rhombohedral HfPd$_3$Se$_5$ in R3, #146 by r²SCAN => elastic constant C$_{33}$ 85.95 GPa, elastic constant C$_{44}$ 44.38 GPa, VRH Poisson's ratio 0.341, longitudinal sound velocity v$_l$ (polycrystalline) 3.863 km s⁻¹, transverse sound velocity v$_t$ of the polycrystalline aggregate 1.899 km s⁻¹, Debye temperature from elastic constants 234.4 K
ScPdSi in P-62m by GGA-PBEsol => elastic constant C$_{33}$ 202.1 GPa, elastic constant C$_{44}$ 88.93 GPa, VRH Poisson's ratio 0.286, longitudinal sound velocity v$_l$ (polycrystalline) 6.239 km s⁻¹, transverse sound velocity v$_t$ of the polycrystalline aggregate 3.417 km s⁻¹, Debye temperature from elastic constants 450.3 K; vs measured: ScPdSi (orthorhombic TiNiSi type, Pnma): Debye temperature = 354 K (calorimetric, heat capacity)
tetragonal In$_5$RuLu in P4/mmm, #123 by GGA-PBEsol => elastic constant C$_{33}$ 123.2 GPa, elastic constant C$_{44}$ 43.39 GPa, VRH Poisson's ratio 0.300, longitudinal sound velocity v$_l$ (polycrystalline) 3.823 km s⁻¹, transverse sound velocity v$_t$ of the polycrystalline aggregate 2.043 km s⁻¹, Debye temperature from elastic constants 243.0 K
CaGeSeO6 in P312 by GGA-PBEsol => elastic constant C$_{33}$ 145.1 GPa, elastic constant C$_{44}$ 49.15 GPa, VRH Poisson's ratio 0.276, longitudinal sound velocity v$_l$ (polycrystalline) 6.730 km s⁻¹, transverse sound velocity v$_t$ of the polycrystalline aggregate 3.746 km s⁻¹, Debye temperature from elastic constants 548.4 K
hexagonal ZrHfCN in P$\bar{6}$m2, #187 by GGA-PBEsol => elastic constant C$_{33}$ 530.2 GPa, elastic constant C$_{44}$ 119.1 GPa, VRH Poisson's ratio 0.247, longitudinal sound velocity v$_l$ (polycrystalline) 6.642 km s⁻¹, transverse sound velocity v$_t$ of the polycrystalline aggregate 3.848 km s⁻¹, Debye temperature from elastic constants 554.3 K
rhombohedral Ge$_2$Sc$_2$Se$_5$ in R3m, #160 by r2SCAN+rVV10 => elastic constant C$_{33}$ 31.76 GPa, elastic constant C$_{44}$ 12.99 GPa, VRH Poisson's ratio 0.239
hexagonal ordered W$_{0.25}$Mo$_{0.75}$Ru in P$\bar{6}$m2, #187 by GGA-PBEsol => elastic constant C$_{33}$ 585.9 GPa, elastic constant C$_{44}$ 123.7 GPa, VRH Poisson's ratio 0.315, longitudinal sound velocity v$_l$ (polycrystalline) 6.174 km s⁻¹, transverse sound velocity v$_t$ of the polycrystalline aggregate 3.209 km s⁻¹, Debye temperature from elastic constants 439.9 K
rhombohedral InRu$_2$Cr in R$\bar{3}$m, #166 by GGA-PBEsol (remark: not the ground state) => elastic constant C$_{33}$ 361.3 GPa, elastic constant C$_{44}$ 82.73 GPa, highest zone-center phonon frequency of the computed cell 252.9 cm^-1, highest spin moment of any atom 1.618 μB, VRH Poisson's ratio 0.331, longitudinal sound velocity v$_l$ (polycrystalline) 5.653 km s⁻¹
tetragonal Ir$_2$Sc$_3$Mg in P4/mmm, #123 by HSE => elastic constant C$_{33}$ 132.1 GPa, elastic constant C$_{44}$ 55.14 GPa, VRH Poisson's ratio 0.211, longitudinal sound velocity v$_l$ (polycrystalline) 4.783 km s⁻¹, transverse sound velocity v$_t$ of the polycrystalline aggregate 2.896 km s⁻¹, Debye temperature from elastic constants 354.1 K
RbFeO3 in R-3m by GGA-PBEsol => elastic constant C$_{33}$ 48.14 GPa, elastic constant C$_{44}$ 25.48 GPa, highest zone-center phonon frequency of the computed cell 690.3 cm^-1, VRH Poisson's ratio 0.262, longitudinal sound velocity v$_l$ (polycrystalline) 4.934 km s⁻¹, transverse sound velocity v$_t$ of the polycrystalline aggregate 2.801 km s⁻¹
CuGa3P2Te2 in P-4m2 by WC => elastic constant C$_{33}$ 101.5 GPa, elastic constant C$_{44}$ 34.15 GPa, VRH Poisson's ratio 0.302, longitudinal sound velocity v$_l$ (polycrystalline) 4.592 km s⁻¹, transverse sound velocity v$_t$ of the polycrystalline aggregate 2.444 km s⁻¹, Debye temperature from elastic constants 282.5 K
rhombohedral B$_5$P$_2$As$_2$Sb in R3m, #160 by GGA-PBEsol => elastic constant C$_{33}$ 346.5 GPa, elastic constant C$_{44}$ 112.5 GPa, VRH Poisson's ratio 0.157, H$_V$ (empirical estimate) 18.88 GPa, longitudinal sound velocity v$_l$ (polycrystalline) 8.042 km s⁻¹, transverse sound velocity v$_t$ of the polycrystalline aggregate 5.131 km s⁻¹
hexagonal AlAuNiZr in P$\bar{6}$m2, #187 by GGA-PBEsol => elastic constant C$_{33}$ 301.1 GPa, elastic constant C$_{44}$ 66.63 GPa, VRH Poisson's ratio 0.306, longitudinal sound velocity v$_l$ (polycrystalline) 5.139 km s⁻¹, transverse sound velocity v$_t$ of the polycrystalline aggregate 2.719 km s⁻¹, Debye temperature from elastic constants 357.8 K
tetragonal AlCuOs in P4/nmm, #129 by HSE => elastic constant C$_{33}$ 211.9 GPa, elastic constant C$_{44}$ 127.9 GPa, VRH Poisson's ratio 0.266, longitudinal sound velocity v$_l$ (polycrystalline) 5.326 km s⁻¹, transverse sound velocity v$_t$ of the polycrystalline aggregate 3.009 km s⁻¹, Debye temperature from elastic constants 421.4 K
tetragonal Sr$_4$AsBiO in I4mm, #107 by GGA-PBEsol => elastic constant C$_{33}$ 73.39 GPa, elastic constant C$_{44}$ 25.21 GPa, VRH Poisson's ratio 0.230, longitudinal sound velocity v$_l$ (polycrystalline) 3.899 km s⁻¹, transverse sound velocity v$_t$ of the polycrystalline aggregate 2.310 km s⁻¹, Debye temperature from elastic constants 247.8 K
tetragonal Ni$_4$Cr in I4/m, #87 by GGA-PBEsol => elastic constant C$_{33}$ 346.9 GPa, elastic constant C$_{44}$ 171.2 GPa, highest zone-center phonon frequency of the computed cell 291.8 cm^-1, VRH Poisson's ratio 0.297, longitudinal sound velocity v$_l$ (polycrystalline) 6.688 km s⁻¹, transverse sound velocity v$_t$ of the polycrystalline aggregate 3.593 km s⁻¹